Simulation summary

ZrN (P63/mmc), +1% uniaxial strain along [0001] by SevenNet-0 (machine-learned potential) => lowest zone-centre optic mode frequency (negative when imaginary) 85.06 cm⁻¹
1T-HfSe2 (P-3m1) by PET-MAD-S 1.6+D3(BJ) (machine-learned potential) => elastic constant C44 14.57 GPa
HfCoNiSi2 (I-4m2), under +2.25% shear between [100] and [001] by DFT (PBEsol) => computed E_gap 0.00 eV
InGaAlSb3 (Cm) by DFT (PBEsol) => shear modulus (VRH average) 26.47 GPa, VRH Young's modulus 67.34 GPa, ν_VRH 0.272, Vickers hardness (empirical model) 3.997 GPa, longitudinal sound speed in the polycrystalline material 4.033 km s⁻¹
LiAlS2 (R-3m) by optB88-vdW => ΔHf -1.49 eV per atom
TaSiC2 (R3m), in the TiSiC2 lattice by r2SCAN meta-GGA => ΘD (elastic) 525.9 K
CuBiPCl (Pmn21) by DFT (PBEsol) => average volume per atom 22.1 Å³/atom
LaYO3 (P3m1) by DFT-LDA => static k value 20.3 [lab value: LaYO3 (Pnma): static permittivity 29 (film, La2O3 and Y2O3 combined 1:1)]
Fe2CoNi (P4/mmm) by r2SCAN meta-GGA => magnetic moment per atom 2.14 Bohr magnetons per atom
CrMnBi2 (Pnnm) by SevenNet-l3i5 (machine-learned potential) => compression modulus 48 GPa
Fe2CoMn (R3m), ε_biax = -0.5% in the (0001) plane by DFT (PBE) (remark: doubtful) => unit-cell parameter a 2.473 Å, lattice parameter c 24.48 Å, mass density 8.668 g/cm^3, average nearest-neighbor distance 2.454 Å, shortest Mn–X distance (X in the first shell) 2.435 Å, d_max from Mn to its first coordination shell 2.486 Å
Zr2SiGe (Pmmm) by DFT (PBEsol) => lowest zone-centre optic mode frequency (negative when imaginary) 89.56 cm⁻¹
Ir4GeSi3 (Pm) by LAK (remark: doubtful: it includes the strain energy of another functional's geometry) => ΔHf -0.60 eV per atom
VHf2NbO8 (Cmm2) by MACE-MPA-0 (machine-learned potential) => average volume per atom 12.3 Å³/atom
TaNbC2 (R-3m), +0.75% uniaxial strain along [0001] by MACE-MPA-0 (machine-learned potential) => elastic strain energy 0.823 meV/atom, uniaxial stress (tension positive) 3.108 GPa
CrVO4-type PVO4 by PET-OMat-S (machine-learned potential) => average volume per atom 11.3 Å³/atom [lab value: volume 10.65 Å³/atom (diffraction)]
4Hb-TaS2 by PBE+D3(BJ) => mass density 7.379 g/cm^3, average nearest-neighbor distance 2.465 Å, unit-cell parameter a 3.316 Å, lattice parameter c 23.16 Å, average distance from the S site to its 3 nearest neighbors 2.465 Å [lab value: a = 3.332, c = 23.62 Å (4Hb); TaS2 (trigonal): density 7.1 g/cm³ (powder, pyknometric)]
ReO3-type WO3, uniaxial [110] strain of -1.5% by r2SCAN meta-GGA => average volume per atom 13.6 Å³/atom [lab value: unstrained WO3 (P21/c): volume 13.24 Å³/atom (diffraction)]
IrCoNi2Si4 (Pm), ε_biax = -1.2% in the (001) plane by DFT (PBEsol) => unit-cell parameter a 5.184 Å, b 3.205 Å, lattice parameter c 5.884 Å, mass density 8.168 g/cm^3, average nearest-neighbor distance 2.285 Å, shortest Co–X distance (X in the first shell) 2.291 Å
AuAg9In2 (Cmmm), under +2.25% shear between [001] and [010] by DFT-LDA => density of states within about 0.4 eV of the Fermi energy 0.294 states/eV per atom
MnFePtNi (P4mm), ε_biax = -1.5% in the (100) plane by DFT-LDA => magnetic moment per atom 0.00 Bohr magnetons per atom
BaMnCoAs2 (I-4m2) by DFT-LDA (remark: doubtful) => average volume per atom 18.7 Å³/atom
anatase-type ZrO2 (I41/amd), ε_biax = -3% in the (110) plane by DFT-LDA => average volume per atom 13.6 Å³/atom [lab value: unstrained ZrO2 (P21/c): volume 11.70 Å³/atom (diffraction)]
Ba2ZrPbO6 (I4/m), ε_biax = -0.8% in the (001) plane by DFT (PBEsol) => electron effective mass 0.37 mₑ